PET-OMAD-S (machine-learned potential) predicts that NbPdSi (Pnma) has a volume of 14.8 Å3/atom. PET-OMat-S (machine-learned potential) gives ordered Al0.75In0.25P0.5As0.5 (Pm) a volume of 23.4 Å3/atom. MACE-MPA-0 (machine-learned potential) gives AlIn3Ga2As6 (P1) a volume of 26.6 Å3/atom. Measurements on SrF2 (Fm-3m) find a volume of 15.54 Å³/atom (diffraction). WC predicts that cubic SrF2 has a volume of 16.1 Å3/atom. SevenNet-l3i5 (machine-learned potential) gives Na2CoGaO4 (C2/m) a volume of 10.3 Å3/atom. PET-OMat-S+D3(BJ) (machine-learned potential) gives In5AlN6 (P2/m) a volume of 12.0 Å3/atom. PBE predicts that TeSe8 (P1) has a volume of 30.0 Å3/atom. Measurements on Cs3Bi2Br9 (P-3m1) find a volume of 38.79 Å³/atom (diffraction). PBEsol gives Cs3Bi2Br9 (P-3m1) a volume of 38.0 Å3/atom. PET-MAD-S 1.6 (machine-learned potential) gives Mo2C (Pbcn) a volume of 12.4 Å3/atom. PBE gives Ba3Zn3AsPTeO14 (P3) a volume of 15.4 Å3/atom. PET-OMat-S (machine-learned potential) predicts that Ge5Si2C5 (Pm) has a volume of 13.4 Å3/atom. EAM (force field) predicts that Fe3Ni2 (C2/m) has a volume of 11.1 Å3/atom. When LiCl (Fm-3m) is measured, the volume is 17.00 Å³/atom (diffraction). PBE+D3(BJ) gives rock-salt LiCl a volume of 16.0 Å3/atom. PBE predicts that ordered CaSn0.5Ge0.5 (Amm2) has a volume of 28.0 Å3/atom. PBEsol predicts that NbV2C3 (Immm) has a volume of 9.5 Å3/atom. SevenNet-l3i5 (machine-learned potential) gives SnCa2ZnHf4O12 (Immm) a volume of 12.9 Å3/atom. As measured, BeBr2 (Ibam) has a volume of 26.77 Å³/atom (diffraction). PBE+D3(BJ) predicts that BeBr2 (Ibam) has a volume of 26.4 Å3/atom. PET-MAD-S 1.6+D3(BJ) (machine-learned potential) predicts that SnGeS2Se2 (C2/m) has a volume of 23.2 Å3/atom. As measured, Se (P21/c) has a volume of 29.25 Å³/atom (150 K, diffraction). MACE-MPA-0+D3(BJ) (machine-learned potential) gives Se (C2) (remark: doubtful: it relaxed to a cell whose proportions differ from the given one's by over 8%) a volume of 28.7 Å3/atom. In experiments on W (Im-3m), the volume is 15.85 Å³/atom (298 K, diffraction). EAM (force field) gives W (Im-3m) a volume of 15.8 Å3/atom. When MgS (Fm-3m) is measured, the volume is 17.61 Å³/atom (diffraction). MACE-MPA-0 (machine-learned potential) predicts that wurtzite MgS has a volume of 23.2 Å3/atom. PBEsol predicts that WGeSi (I4mm) has a volume of 14.1 Å3/atom. PBE gives YNi2B2C (I4/mmm) a volume of 10.9 Å3/atom. PET-OMAD-S (machine-learned potential) gives Au6Ag (C2/m) a volume of 16.9 Å3/atom.